Simulation summary

Within r²SCAN, Si (space group P2<sub>1</sub>/m) (4 GPa) is found to have a longest center-to-vertex distance in the Si coordination polyhedron of 2.363 Å and a dilatation ΔV/V of -4.088 %.
Within LDA, ZnNbF<sub>6</sub> (space group P312) (remark: doubtful: a missing or small moment may come from starting with too little spin, or none) is found to have a formation energy per atom of -2.90 eV per atom.
BaSe<sub>3</sub> (space group Cmcm) was studied in PET-OMat-S+D3(BJ) (machine-learned potential), where its volume equals 33.0 Å^3/atom. In the lab, BaSe3 (P-421m) shows a volume of 28.15 Å³/atom (diffraction).
SrNi<sub>2</sub>Si<sub>2</sub>N (space group I4/mmm) ([100] axis strained by +3%, remaining dimensions unchanged) was studied in LDA, where its density of states within about 0.2 eV of the Fermi energy equals 0.342 states/eV per atom, its total energy per atom referenced to zero strain equals 7.210 meV atom⁻¹ and its axial stress under uniaxial loading (tensile positive) equals 5.386 GPa.
BeO<sub>2</sub> (space group Pa-3) ((001) in-plane biaxial strain of +2%, no out-of-plane cell relaxation) was studied in r²SCAN, where its average nearest-neighbor distance equals 1.582 Å, its d<sub>min</sub>(Be–first shell) equals 1.813 Å and its longest center-to-vertex distance in the Be coordination polyhedron equals 1.859 Å.
Within PBEsol, MgZn<sub>2</sub>Al<sub>3</sub> (space group P2/m) is found to have a volume of 16.4 Å^3/atom.
Na<sub>2</sub>LaScSeS<sub>3</sub> (space group Pm) (-1% biaxial strain parallel to (010)) was studied in r2SCAN50, where its calculated bandgap energy equals 5.28 eV.
LaPdIn<sub>2</sub>Si (space group Imm2) was studied in r²SCAN (remark: without LO-TO splitting), where its maximum zone-center phonon frequency (no LO-TO splitting) equals 317 1/cm.
Sn<sub>2</sub>Se<sub>5</sub> (space group C2/m) was studied in BEEF-vdW, where its volume equals 31.8 Å^3/atom.
Mo<sub>5</sub>Ru<sub>3</sub> (space group P4/mmm) was studied in HSEsol, where its density of states within about 0.2 eV of the Fermi energy equals 0.863 states/eV per atom.
SnPbGe<sub>4</sub>S<sub>2</sub>Te<sub>4</sub> (space group Cm) was studied in PBEsol (remark: without LO-TO splitting), where its maximum zone-center phonon frequency (no LO-TO splitting) equals 205 1/cm.
LiInS<sub>2</sub> (space group P3m1) was studied in PBEsol, where its a equals 3.775 Å, its c equals 6.524 Å, its calculated density equals 3.833 g/cm^3 and its average nearest-neighbor distance equals 2.456 Å. As measured, LiInS2 (orthorhombic, Pna21) has a density of 3.54 g/cm³.
Ti<sub>3</sub>Mo<sub>3</sub>PtAl (space group R3) was studied in PET-MAD-S 1.6 (machine-learned potential), where its volume equals 15.5 Å^3/atom.
Hf<sub>3</sub>SnSe<sub>5</sub>Te<sub>3</sub> (space group P3m1) was studied in LDA (remark: doubtful: it includes the strain energy of another functional's geometry), where its formation energy per atom equals -0.88 eV per atom.
Within PET-OMat-S (machine-learned potential), SrZrAu<sub>2</sub> (space group P4/mmm) (remark: without LO-TO splitting) is found to have a maximum zone-center phonon frequency (no LO-TO splitting) of 148 1/cm.
Within HSE06, K2TaNbO6 (space group R3) (remark: doubtful: it includes the strain energy of another functional's geometry) is found to have an excess enthalpy over a mechanical mixture of R-3 KNbO<sub>3</sub> and R-3 KTaO<sub>3</sub> of 1.340 meV atom⁻¹.
Within r²SCAN, MgZn4Se3Te2 (space group Cm) is found to have a volume of 25.8 Å^3/atom.
Within r²SCAN, CrLaO4 (space group I4_1/a) is found to have a G<sub>VRH</sub> of 44.46 GPa, a modulus of elasticity (Hill average) of 120.2 GPa, a maximum zone-centre vibrational frequency of the computational cell of 837.2 1/cm, a largest on-site spin moment of 0.830 μ_B, an isotropic Poisson ratio (VRH) of 0.352 and a polycrystalline P-wave velocity of 6.075 km/s.
Within rev-vdW-DF2, CsGeSe<sub>3</sub> (space group P-1) (using the CsSnSe<sub>3</sub> cell parameters) is found to have a calculated minimum vertical band gap of 1.123 eV.
Within MS1, anatase-type ZrO<sub>2</sub> is found to have a volume of 14.5 Å^3/atom. When ZrO2 (P21/c) is measured, the volume is 11.88 Å³/atom (diffraction).
Rb<sub>2</sub>SrMgBi<sub>2</sub> (space group P-4m2) was studied in PBE0, where its volume equals 41.7 Å^3/atom.
Fe3Cd (space group Cmmm) was studied in PBEsol+DMFT, where its calculated bandgap energy equals 0.00 eV.
Within MACE-MPA-0 (machine-learned potential), LaScSe2O2 (space group Aea2) is found to have a formation energy per atom of -2.53 eV per atom.
Within r2SCAN+D3(BJ)-ATM, MgLaNO (space group Pmc2<sub>1</sub>) is found to have a static dielectric constant κ of 15.5.
SrLi<sub>2</sub>GeS<sub>2</sub>Se<sub>2</sub> (space group C2) was studied in r²SCAN, where its hole effective mass (harmonic mean over directions) equals 0.760 mₑ.
Within LDA, YAlN<sub>2</sub> (space group C2/m) is found to have a hole effective mass (harmonic mean over directions) of 0.948 mₑ, a G<sub>VRH</sub> of 62.22 GPa, a modulus of elasticity (Hill average) of 162.3 GPa, an isotropic Poisson ratio (VRH) of 0.304 and a polycrystalline P-wave velocity of 7.039 km/s.
monoclinic ZnWO<sub>4</sub> was studied in LDA+U, where its calculated minimum vertical band gap equals 2.913 eV.
Within PBEsol, La2CaAl (space group P4mm) (remark: doubtful) is found to have a density of states within about 0.2 eV of the Fermi energy of 1.088 states/eV per atom.
Within PBEsol, ordered Al<sub>0.25</sub>In<sub>0.5</sub>Ga<sub>0.25</sub>P<sub>0.25</sub>Sb<sub>0.75</sub> (space group Pm) is found to have an empirical Vickers hardness estimate of 3.536 GPa, a polycrystalline P-wave velocity of 3.982 km/s, a transverse wave speed c<sub>T</sub> in a polycrystalline solid of 2.140 km/s and a Θ<sub>D</sub> (elastic) of 230.7 K.
Within PBEsol, RbGdIn2I6 (space group R3) is found to have a volume of 45.7 Å^3/atom.
Within HSE06, HfZrRu2As2 (space group P-4m2) is found to have an incompressibility of 168 GPa.
Ba<sub>4</sub>SbCl<sub>5</sub> (space group Immm) was studied in PBEsol (remark: doubtful), where its zero-frequency electronic refractive index (directional average) equals 2.054.